First-principles data

Calculations on Cs₄Au₆S₅ (P31m) (under uniaxial strain of -1.5% in the [112̄0] direction) with HSE06@PBE yield a computed E_g (direct) of 3.154 eV.

With r2SCAN meta-GGA, we obtain for SrPbTi₂O₆ (P4/mmm) (3 GPa) (remark: doubtful) a m_e* of 0.66 m_e.

With DFT (PBE), we obtain for CsLiH₄SO₅ (Cm) a m_e* of 1.16 m_e.

Calculations on MnFe (P6̄m2) with AM05 yield a computed band gap of 0.00 eV.

Calculations on CsYNi4As4 (C2/m) with DFT (PBEsol) yield an Y-site bond length averaged over the 8 nearest neighbours of 2.987 angstrom.

Calculations on fcc Fe with CHGNet 0.3.0 (machine-learned potential) (remark: not the ground state) yield an average volume per atom of 10.7 Å³/atom. Experimentally, Fe (Fm-3m) has a volume of 11.58 Å³/atom (diffraction).

With DFT (PBEsol), we obtain for rock-salt LaBi (same cell size and shape as LaSb) a mean distance to the closest neighbouring atom of 3.226 angstrom and a Bi-site bond length averaged over the 6 nearest neighbours of 3.226 angstrom.

Calculations on NbW (Cmmm) with DFT (PBE) yield a cell parameter a of 3.239 angstrom, a b-axis lattice constant of 4.562 angstrom, a lattice parameter c of 4.588 angstrom, a density of 13.56 g/cm³, a mean distance to the closest neighbouring atom of 2.797 angstrom and a smallest separation between any tungsten atom and another atom of 2.797 angstrom.

Calculations on 2H-SnS₂ (6 GPa) with PET-MAD-S 1.6+D3(BJ) (machine-learned potential) yield an average volume per atom of 20.3 Å³/atom.

With DFT (PBE), we obtain for NiIr2Sn2 (I41/amd) a magnetization M of 0.00 μB per atom.

Calculations on MgZnO₂ (Cm) (biaxial ε_∥ = -2%, (001) plane) with DFT (PBEsol) yield an average volume per atom of 11.6 Å³/atom.

With DFT (PBE), we obtain for Na2TiWO6 (R3) (-1.5% uniaxial strain along [11-20], other dimensions held) a computed band gap of 2.19 eV.

Calculations on K2Li8TaNbO10 (P1) (+0.8% biaxial strain in the (010) plane) with optB88-vdW yield a computed E_g (direct) of 4.203 eV.

With PET-OMAD-S (machine-learned potential), we obtain for TiIn (P4/mmm) an elastic stiffness constant C44 of 83.56 GPa, a Poisson's ratio (Voigt–Reuss–Hill average) of 0.271, an aggregate compressional wave velocity V_P of 4.790 km/s, a shear sound speed (polycrystalline) of 2.686 km/s and a Debye temperature from elastic wave velocities of 336.8 K.

With PBEsol+D3, we obtain for Ga₅AlP₂As₄ (R3) a m_e* of 0.11 m_e.

With r2SCAN+D3(BJ), we obtain for NbSn₂S₅Se (P3m1) a computed band gap of 0.00 eV.

Calculations on fluorite-type CoSi2 (Fm-3m) with WC yield a near-Fermi-level density of states (DOS, window half-width ≈ 0.2 eV) of 0.342 states/eV per atom and a Fermi-surface average of v_F of 7.506 10⁵ m/s.

With PET-MAD-S 1.6+D3(BJ) (machine-learned potential), we obtain for Sn3SiSe8 (P-3m1) (-2.25% biaxial strain in the (0001) plane, other dimensions held) a strain energy of 12.64 meV per atom and a mean in-plane normal stress in the tension-positive convention of -3.796 GPa.

With DFT-LDA, we obtain for AuSbAsCl (P3m1) (remark: doubtful: it includes the strain energy of another functional's geometry) a formation enthalpy of -0.03 eV atom⁻¹.

With DFT (PBEsol), we obtain for Zn₂SSe (P6₃mc) an average volume per atom of 20.8 Å³/atom.

With PET-OMAD-S (machine-learned potential), we obtain for In₃GaPSb₃ (Pmm2) (same cell size and shape as In₃GaAsSb₃) a bulk modulus K of 42 GPa.

With r2SCAN meta-GGA, we obtain for a sheet of Ga2Se2Te (on the lattice of Sb2Se2Te) (remark: doubtful) a near-Fermi-level density of states (DOS, window half-width ≈ 0.2 eV) of 0.334 states/eV per atom.

With DFT-LDA, we obtain for GeGa₄Te₇ (P3̄m1) a formation enthalpy of -0.17 eV atom⁻¹.

Calculations on ZrTiGe₄O₁₂ (C2) with MACE-MPA-0 (machine-learned potential) yield a lowest zone-centre optic mode frequency (negative when imaginary) of 63.36 cm-1.